According to DFT-PBEsol, monoclinic NbVO4 (P21/m, no. 11) (strained +6.75% in shear between [001] and [100]) has an electronic density of states near the Fermi level (within about 0.4 eV) of 0.338 states/eV per atom, a spin polarization P close to the Fermi level of 68.07 %, a largest local spin magnetic moment μ_spin of 1.530 Bohr magnetons, a strain energy per atom of 5.220 meV per atom and a shear stress τ of 1.456 GPa. According to BEEF-vdW, monoclinic C10H9NO2 (P21, no. 4) (pressurized to 1 GPa) has a volume per atom of 9.8 Å3/atom. In experiments on C10H9NO2 (P21) at ambient pressure, the volume is 9.85 Å³/atom (294 K, diffraction).